r²SCAN gives MgZn2O3 in P3m1 (+0.75% biaxial strain in the (0001) plane) a strain energy of 0.840 meV/atom and an average in-plane normal stress (+ tensile, − compressive) of 1.542 GPa.

r2SCAN+D4 gives rhombohedral KLaNBr in R3m, #160 (+1.6% equibiaxial strain in (11-20), other strain components zero) a theoretical energy gap of 2.40 eV.

PBEsol predicts that orthorhombic PdNi3 in Cmmm, #65 has an a-axis lattice constant of 5.069 angstrom, a lattice parameter b of 7.099 angstrom, a unit cell dimension c of 2.572 angstrom, a ρ of 10.14 g/cm³, a mean NN distance of 2.532 angstrom and a d_min(Pd–first shell) of 2.532 angstrom.

PBE predicts that monoclinic ordered Sn0.4Ge0.6S in C2/m, #12 has a cell volume per atom of 22.3 Å3/atom.

GW (G₀W₀@PBE) gives tetragonal ordered Sc0.5Al0.5N in P4/mmm, #123 a theoretical minimum direct band gap of 1.640 eV.

PET-OMAD-S (machine-learned potential) gives cubic Na2O (sodium monoxide) in Pn-3m, #224 a bulk modulus B of 34 GPa. Measurements on Na2O (Fm-3m) find a bulk modulus of 55.6 GPa (synchrotron powder X-ray diffraction in a diamond anvil cell).

MACE-MPA-0+D3(BJ) (machine-learned potential) gives HfGeO4 in P-4m2 a cell volume per atom of 10.5 Å3/atom. Experimentally, HfGeO4 (I41/a) has a volume of 10.34 Å³/atom (diffraction).

HSEsol predicts that TiBiFe2O6 in R3 has a magnetic moment of 0.10 μB/atom.

MACE-MPA-0 (machine-learned potential) predicts that Ga2In3P5 in Imm2 has a lowest optical phonon frequency at Γ (imaginary shown as negative) of 61.94 cm-1.

rev-vdW-DF2 predicts that B2 nickel monoaluminide has a bulk modulus B of 161 GPa. Experimentally, it has a bulk modulus of 158 GPa.

PET-OMat-S (machine-learned potential) predicts that Al2AsSb in R3m (+3.6% shear strain between [0001] and [1-100]) has a strain energy of 2.959 meV/atom and a shear stress of 0.979 GPa.

PBEsol gives NbSi3C4 in P3m1 a cell volume per atom of 11.3 Å3/atom.